HSE06+D3 run on orthorhombic CIF₃ (No. 36), +1.5% biaxial strain parallel to (010), zero out-of-plane strain finished: mean nearest-neighbour (NN) spacing = 1.495 Å, min. C–1NN distance = 1.334 Å, maximum distance from C to its first-shell neighbors = 1.335 Å
HSE06 run on monoclinic BiAs₂InSe₂Te₄ (No. 6), (001) biaxial strain, ε = +3% finished: calculated minimum direct band gap = 0.661 eV
rSCAN run on tetragonal PtS (No. 131), (001) biaxial strain, ε = -1.5% finished: harmonic average of the effective mass of holes over crystal directions = 0.402 m₀, strain energy = 4.729 meV per atom, average in-plane stress (tensile positive) = -2.629 GPa
MN12-SX run on rhombohedral ZnCN₂ (No. 166) finished: calculated Eg = 3.44 eV; vs measured: ZnCN2 (I-42d): band gap 4.32 eV (indirect gap)
PET-OMAD-S (machine-learned potential) run on tetragonal SnO₂ (No. 87) finished: average volume per atom = 15.2 A^3/atom; vs measured: SnO2 (P42/mnm): volume 11.92 Å³/atom (diffraction)
r2SCAN run on Mo2RuCo5 (Amm2) (remark: doubtful: a missing or small moment may come from starting with too little spin, or none) finished: 589 nm reflectivity = 68.53 %, refractive index at 589 nm = 5.284, imaginary part of the refractive index at 589 nm = 5.261
optB88-vdW run on tetragonal Au₂Pt₇Cu₅W₂ (No. 121) (remark: doubtful: it includes the strain energy of another functional's geometry) finished: ΔEf = -0.06 eV per atom
HLE16 run on CsSrBi (P4/nmm), at 3 GPa finished: strong optical absorption onset E_onset at 10 μm⁻¹ = 2.504 eV, 589 nm reflectivity = 24.79 %, refractive index at 589 nm = 2.983, imaginary part of the refractive index at 589 nm = 0.003, refractive index at 193 nm = 0.872, imaginary part of the refractive index at 193 nm = 1.203